Calculated properties

B3LYP run on Co₄Nb₂O₉ [P3̄c1] finished: spin moment at the Co site = 2.60 μ_B; vs experiment: ordered moment 2.32 μB (trigonal, for Co, neutron diffraction)
BLYP run on CdCl2-type CoCl2 [R-3m] (remark: it relaxed far from the starting structure) finished: spin moment at the Co site = 2.52 μ_B; vs experiment: ordered moment 3.15 μB (for Co, 4.2 K)
r2SCANh run on CoTa₂O₆ [P4₂/mnm] finished: spin moment at the Co site = 2.62 μ_B